PBEsol gives Nb3MoCu2Al6 [P3m1] (shear strain of +3% between the [11-20] and [0001] directions) a DOS near EF (about ±0.4 eV) of 0.353 states/eV per atom, an energy difference ΔE with respect to the unstrained lattice of 4.577 meV per atom and a stress in shear of 3.308 GPa.
PBEsol predicts that PbSe [Pm-3m] (at 2 GPa) has an atomic volume of 25 Å3/atom. Experimentally, PbSe (Fm-3m) at ambient pressure has a volume of 28.67 Å³/atom (298 K, diffraction).
PBEsol gives FeRh2Al3 [P4/mmm] a minimum optical phonon frequency ω_min at the Γ point (imaginary modes negative) of 126.8 cm-1.
SCAN predicts that ordered In0.75Ga0.25As0.75P0.25 [P4/mmm] (+1.2% (001) biaxial strain) has a DOS near EF (about ±0.2 eV) of 0.543 states/eV per atom.